First-principles data

According to r²SCAN, the (100) olivine-type Mg2SiSe4 surface has an E_vac − E_VBM of 6.31 eV.
At the r²SCAN level, Sc12ZrAl3 intermetallic (P4/mmm, tetragonal) shows a maximum on-site magnetic moment of 0.52 Bohr magnetons, a volume magnetization μ_0M of 0.07 T and a Fermi-level spin polarization magnitude of 10 %.
At the DD-RSH-CAM with spin-orbit coupling level, lanthanum magnesium oxide (La2MgO4) (Cmce, orthorhombic) shows a calculated minimum direct energy gap less the fundamental gap with the dielectric-dependent range-separated hybrid DD-RSH-CAM of 0.00 eV.
According to r²SCAN, Y5Al3C4 (C2/m) has a magnetic moment per atom of 0.00 Bohr magnetons per atom.
According to HSE06+D3, uranium tin oxide (USnO) (P4/nmm, tetragonal) (remark: the magnetic order is undecided) has a magnetic moment per atom of 0.93 Bohr magnetons per atom.
At the r²SCAN level, a dilute Au impurity in hafnium silicide (Hf5Si4) (P4_12_12, tetragonal) shows a ΔH_sol(Au) of 0.45 eV, a heat of solution of gold at its solubility limit of 0.95 eV and a ΔV_rel(Au) of 7.5 Å³.
According to r²SCAN, the (31-1) facet of Ti5In2 intermetallic (C2/m, monoclinic) has a work function φ of 4.31 eV.
At the r²SCAN level, TiMoTc2 intermetallic (Fm-3m, cubic) shows a ΔH_f of -0.40 eV per atom.
According to r2SCAN+rVV10, the (10-13) facet of cerium palladium arsenide (CePdAs) (P6_3/mmc, hexagonal) has a work function φ of 3.18 eV.
According to r2SCAN+rVV10, LiSbF4 (P2_1/c, monoclinic) has a volume per atom of 14.4 A^3/atom.
According to r2SCAN+rVV10, the (110) facet of gallium aluminum phosphide (Ga7AlP8) (F-43m, cubic) has a semi-local DFT electron affinity (EA) of 3.79 eV and a semilocal ionization energy of 5.59 eV.
According to r²SCAN, the (111) Na2BaGeO4 surface (P2_13, cubic) has a surface formation energy of 0.29 J m-2.
At the r²SCAN level, the (130) facet of Ta2Be3 intermetallic (Cmcm, orthorhombic) shows a surface formation energy of 3.13 J m-2.
According to DD-r2SCANH with spin-orbit coupling, stannite Cu2CdGeS4 has a calculated energy band gap of 1.56 eV. In the lab, Cu2CdGeS4 (orthorhombic wurtzite-like, Pmn21) shows a band gap of 2.05 eV (quoted from earlier experiment).
At the r²SCAN level, the (110) facet of Ta3Os2 intermetallic (I4/mmm, tetragonal) shows a surface formation energy of 2.65 J m-2.
At the r²SCAN level, Hf24SnGe7O64 (P-42m, tetragonal) shows a volumetric mass density of 9.45 g/cm3, an energy relative to competing phases of 21 meV/atom and an energy of cohesion of 7.10 eV per atom.